When C12H14I2N2O8 (P-1) is measured, the volume is 11.61 Å³/atom (298 K, diffraction). With r2SCAN+rVV10, we obtain for C12H14I2N2O8 (space group P-1) a volume of 11 A^3/atom.

Calculations on K₃NpPu₃S₈ (space group R3̄m) with r2SCAN+rVV10 yield a volume of 28 A^3/atom.

Calculations on Pd3S (space group I-4) with r²SCAN yield a volume of 15 A^3/atom.

With r²SCAN, we obtain for Li2PaUO6 (space group R-3) a volume of 13 A^3/atom.

With r²SCAN, we obtain for KLiBaH4 (space group Cmcm) a volume of 16 A^3/atom.

Calculations on Ba₈Bi₃SbBr₄ (space group R3̄m) with r2SCAN+rVV10 yield a volume of 42 A^3/atom.

With r²SCAN, we obtain for Zr₄C₃As (space group P6₃/mmc) a volume of 15 A^3/atom.

With r²SCAN, we obtain for Sr₂Mg₁₂In₇ (space group P3̄) a volume of 26 A^3/atom.

Calculations on KSnVO₅ (space group C2/c) with r²SCAN yield a volume of 14 A^3/atom.

Calculations on Mn5Ge3Br16 (space group Cm) with r2SCAN+U+rVV10 yield a volume of 28 A^3/atom.

In the lab, BaCO3 (Pnma) shows a volume of 15.22 Å³/atom (diffraction). Calculations on witherite (BaCO₃) (space group Pnma) with r²SCAN yield a volume of 15 A^3/atom.

Calculations on Nb₃W₂B₆ (space group Cmmm) with r²SCAN yield a volume of 10 A^3/atom.

Calculations on Hf₂VPt₉ (space group P4/mmm) with r²SCAN yield a volume of 16 A^3/atom.

Calculations on Cs₅PaO₆ (space group C2/m) with r2SCAN+rVV10 yield a volume of 24 A^3/atom.

Calculations on Ba₃Zn₈Al₃ (space group Immm) with r²SCAN yield a volume of 22 A^3/atom.

As measured, Li2Sm2Ge3 (Cmcm) has a volume of 19.75 Å³/atom (200 K, diffraction). With r²SCAN, we obtain for Li₂Sm₂Ge₃ (space group Cmcm) a volume of 20 A^3/atom.